r²SCAN+U predicts that Zn3Ni3(AsO4)4 in P21/c has a D_calc of 4.95 g/cm³ and a formation energy with respect to competing phases of 49 meV per atom. DFT-r2SCAN predicts that a BiPd2Te3(001) slab in P2_1 has a work function Φ of 4.82 eV. DFT-r2SCAN predicts that Ta4GaSi in I422 has a bulk modulus of 217 GPa. DD-r²SCANH with spin-orbit coupling predicts that Rb2Ag2HfS4 in C222 has a calculated band-gap energy of 3.78 eV. an optimally tuned hybrid (PBE-based, with a spin-orbit correction) gives Zn3BeSe4 in I-42m an offset of the lowest direct gap above the band gap, calculated with the optimally tuned hybrid of 0.00 eV. r²SCAN+D4 gives HgC4N2H14Cl4 in P2_1/c a D_calc of 2.64 g/cm³ and a formation energy with respect to competing phases of 46 meV per atom. r²SCAN+rVV10 gives Pd2Au3In3 in P4/mmm a volume of 17.7 Å^3/atom. r²SCAN+rVV10 predicts that SrMg5Si2 in Immm has a magnetic moment per atom of 0.00 μ_B/atom. DFT-r2SCAN gives ZnHfN2 in P3m1 an E_b (hydrogenic acceptor) of 12.6 meV, an acceptor Bohr radius of 19.3 Å, a hydrogenic donor ionization energy E_D of 26.9 meV, an a_B* of a hydrogen-like donor of 8.5 Å and an effective static dielectric constant seen by a point charge of 30.6. DFT-r2SCAN gives YBi3O6 in R-3 a formation energy from the elements of -1.86 eV/atom. DFT-r2SCAN predicts that a Ba2In7Ge(112) slab in P-4m2 has a ΔE_ads of undissociated NH3 at the r²SCAN level of -0.71 eV. DFT-r2SCAN gives a PmBi2(102) slab in Pnma a work function Φ of 4.29 eV. DFT-r2SCAN predicts that YWB4 in Pbam has a formation energy from the elements of -0.64 eV/atom. DFT-HSE06 gives PbTe5O11 in C2/c a calculated band-gap energy of 4.45 eV. DFT-r2SCAN predicts that the (010) surface of OsZn15Sn16As24N8 in P1 has a surface energy γ of 0.69 J/m2. r²SCANh gives Mg2HgS3 in Fdd2 a magnetic moment per atom of 0.00 μ_B/atom. r²SCAN+rVV10 gives HfNbN2 in P4/mmm a shear modulus of elasticity of 158 GPa and a Young's modulus of 403 GPa. the study of a defect in HSE06 (with r²SCAN+rVV10's lattice and size correction) gives F on O's site in CaTeO3 in Pca21 a defect acceptor charge transition level (CTL) relative to E_V from the HSE06 hybrid functional of 2.94 eV, a deepest defect transition level measured from the nearer of the VBM and CBM (HSE06) of 1.92 eV and an E_C − E_D of the dopant (HSE06) of 1.92 eV. DFT-HSE06 predicts that Ba3Fe3Ge2TaO14 in P321 has a calculated band-gap energy of 4.14 eV. DFT-r2SCAN predicts that a neutral missing gallium atom in Cr4OsGaC2 in P-6m2 has a vacancy-induced Δμ_tot of 0.65 μB. DFT-r2SCAN predicts that Pt2CuAl in P4/mmm has an E_surf for the lowest-energy termination of the most easily formed face of 1.63 J/m2 and an electron work function for the energetically most favorable surface orientation and termination of 5.07 eV. r²SCAN+rVV10 predicts that pyrochlore Lu2Sn2O7 has a formation energy from the elements of -2.87 eV/atom. DFT-r2SCAN predicts that V64CuAl31C32 in P-6m2 has a magnetic moment per atom of 0.00 μ_B/atom. DFT-r2SCAN gives a Sr4CoTaO8(010) slab in Cmmm (spin-unpolarized) an ionisation energy of 3.03 eV. DFT-r2SCAN gives rocksaline MgWN2 a volume of 9.7 Å^3/atom. DFT-r2SCAN gives Pd8Ge2P in C2/m a bulk modulus of 166 GPa. a calculation of Ce³⁺'s light (r²SCAN+U ΔSCF and a learned potential's force constants) predicts that Gd(OH)2Cl in P21/m has a bandwidth of each component of the Ce³⁺ emission doublet at 300 K of 302 meV. DFT-r2SCAN predicts that BaIn in Pm-3m (spin-unpolarized) has a formation energy from the elements of -0.52 eV/atom. DFT-r2SCAN gives the (110) surface of chalcopyrite MgSnAs2 in I-42d a ΔE_ads of undissociated H2 at the r²SCAN level of -0.10 eV. DFT-r2SCAN predicts that Zr36O in P-3m1 (spin-unpolarized) has a volume of 22.9 Å^3/atom. DFT-r2SCAN predicts that Mg3Mo2O9 in P2_1/m has a formation energy from the elements of -2.54 eV/atom. DFT-r2SCAN predicts that CaZn2 in P63/mmc has a magnetic moment per atom of 0.00 μ_B/atom.